Task: estimate the PBE+D3(BJ) result for defect chalcopyrite HgGa2S4 (I-4) (+1% uniaxial strain along [001]).
Answer: me* 0.20 m₀

Q: What does DFT-PBEsol give for rhombohedral Ti-Mo-Co compound Ti₃Mo₃Co₇ (R3m) (-0.75% biaxial strain in the (11-20) plane)?
A: The mean density of states in a window of roughly ±0.4 eV centred on EF is 1.191 states/eV per atom, the strain energy is 2.256 meV per atom and the mean biaxial stress (tension positive) is -3.622 GPa.

Q: What does DFT-PBE give for TlAg3Se2 (C2/m) (-1.6% biaxial strain in the (001) plane) (remark: doubtful: the gap is so narrow that the bands may be inverted)?
A: The me* is 0.23 m₀.

Q: What does DFT (LDA) give for tetragonal strontium hafnium tin oxide Sr₂HfSnO₆ (I4/m) (+2% uniaxial strain along [110])?
A: The unit-cell parameter c is 8.118 Å, the ρ_calc is 7.196 g/cm3, the nearest-neighbor distance averaged over all atoms is 2.146 Å, the distance from oxygen to the closest atom in its first coordination shell is 2.026 Å and the strain averaged over the two transverse directions is -0.404 %.

Task: estimate the DFT (LDA) result for monoclinic palladium cadmium antimonide Pd₃Cd₃Sb₂ (Pm) (+3% biaxial strain in the (010) plane).
Answer: volume 19 A^3/atom

Task: estimate the DFT-PBE result for a sheet of PtSe2 (+1.5% biaxial strain in its plane) (remark: without LO-TO splitting).
Answer: top zone-centre optical mode 222 cm-1

Q: What does DFT-PBEsol give for cubic Cd₄Se₃S (Pm-3m) (+1% biaxial strain in the (001) plane)?
A: The strain energy is 1.641 meV per atom and the mean biaxial stress (tension positive) is 1.333 GPa.

Q: What does DFT-PBE give for orthorhombic Zr-Co-Ga compound Zr₃Co₂Ga₆ (Pmmn)?
A: The maximum local spin moment is 0.760 μ_B.

Q: What does SevenNet-0 (machine-learned potential) give for In5P3Sb2 (I-4m2)?
A: The ΔHf is -0.1 eV per atom.

Experiment gives unstrained CdSe (P63mc) a volume of 28.05 Å³/atom (diffraction).
Q: What does Stillinger-Weber (force field) give for zinc-blende CdSe (F-43m) (+0.75% biaxial strain in the (111) plane)?
A: The volume is 28 A^3/atom.

Q: What does DFT-PBE give for monoclinic scandium aluminate (Cm) (-3.6% uniaxial strain along [001], other dimensions held)?
A: The theoretical bandgap energy is 4.1 eV.

Task: estimate the r2SCAN+rVV10 result for monoclinic lithium tantalum niobium oxide Li₂TaNbO₆ (C2/m) (remark: doubtful).
Answer: hole effective mass (harmonic mean over directions) 1.467 m₀